Task: estimate the mBEEF result for Ga₂AlN₃ (Cc).
Answer: calculated largest energy gap near the Fermi level 3.125 eV and calculated E_LUMO − E_HOMO 3.125 eV
Measurements on Ga2AlN3 (alloy, P63mc) find a band gap of 4.09 eV (film, photoluminescence peak).

Task: estimate the HSE06 result for Br substituting for Te (site 2 of 3) in a sheet of Bi2Te3 (1 in 18).
Answer: calculated largest energy gap near the Fermi level 1.446 eV and calculated E_LUMO − E_HOMO 0.000 eV